HSE run on EuZnH4 (Pnma) finished: calculated band gap = 1.9 eV
r²SCAN run on La₃Sb₅O₁₂ (#217) finished: calculated band gap = 3.6 eV
HSE run on SrCaSn₂P₂ (#99) finished: calculated band gap = 0.0 eV
HSE run on CsYCdS₃ (#63) finished: calculated band gap = 3.8 eV
HSE run on HgIn₄Te₃ (#13) finished: calculated band gap = 0.0 eV
r²SCAN run on Ba2Pt6InAs (R-3m) finished: calculated band gap = 0.0 eV
HSE run on KGaH₄ (#62) finished: calculated band gap = 6.2 eV
HSE run on ZnPO₃F (#2) finished: calculated band gap = 6.2 eV
r²SCAN+rVV10 run on C5H8N4O2 (Pca21) finished: calculated band gap = 5.2 eV
HSE run on K₅TlF₈ (#82) finished: calculated band gap = 5.1 eV
HSE run on Pd2IrTe2 (Ibam) finished: calculated band gap = 0.0 eV
HSE run on KNp₂Br₆ (#12) finished: calculated band gap = 1.2 eV
HSE run on Li₂Pt(OH)₆ (#14) finished: calculated band gap = 4.6 eV
r²SCAN run on YFeCoP₂ (#119) finished: calculated band gap = 0.0 eV
HSE run on MgMn₄S₈ (#166) finished: calculated band gap = 0.0 eV
HSE run on Ni₂CrSnO₆ (#146) finished: calculated band gap = 0.0 eV
r²SCAN+rVV10 run on Al₂Po₃ (#44) finished: calculated band gap = 0.4 eV
HSE run on Sr₂CuGaO₃S (#129) finished: calculated band gap = 2.1 eV [lab value: band gap = 2.43 eV (powder, diffuse reflectance)]
HSE run on KInS₂ (#166) finished: calculated band gap = 2.9 eV
HSE run on La₃Fe₄CmO₁₂ (#6) finished: calculated band gap = 3.6 eV
HSE run on WO3 (P4/nmm) finished: calculated band gap = 1.7 eV [lab value: WO3 (phase not stated): band gap = 2.8 eV (orthorhombic)]
HSE run on YGeS (#129) finished: calculated band gap = 0.0 eV
HSE run on BaFeO₂Br (#12) finished: calculated band gap = 3.5 eV
HSE run on RaPb₃F₈ (#139) finished: calculated band gap = 5.7 eV